DFT results

Q: What does DFT (PBEsol) give for trigonal HgSeTe<sub>2</sub>Zn<sub>2</sub> (space group No. 156) (remark: without LO-TO splitting)?
A: The top zone-centre optical mode is 212 cm-1.

Task: estimate the r2SCAN+rVV10 result for rhombohedral CPbSnTa (space group No. 160).
Answer: near-Fermi-level density of states (DOS, window half-width ≈ 0.2 eV) 0.450 states/eV per atom and average v<sub>F</sub> 6.758 10⁵ m/s

Q: What does DFT (PBE) give for trigonal Al<sub>5</sub>GaSb<sub>6</sub> (space group No. 156)?
A: The average electron effective mass is 0.06 m₀.

In experiments on unstrained Pt3Ti (Pm-3m), the volume is 14.80 Å³/atom (diffraction).
Task: estimate the MEAM (force field) result for L12 Pt<sub>3</sub>Ti (space group No. 221) (-2.4% biaxial strain in the (001) plane).
Answer: mean atomic volume 15.1 Å³ per atom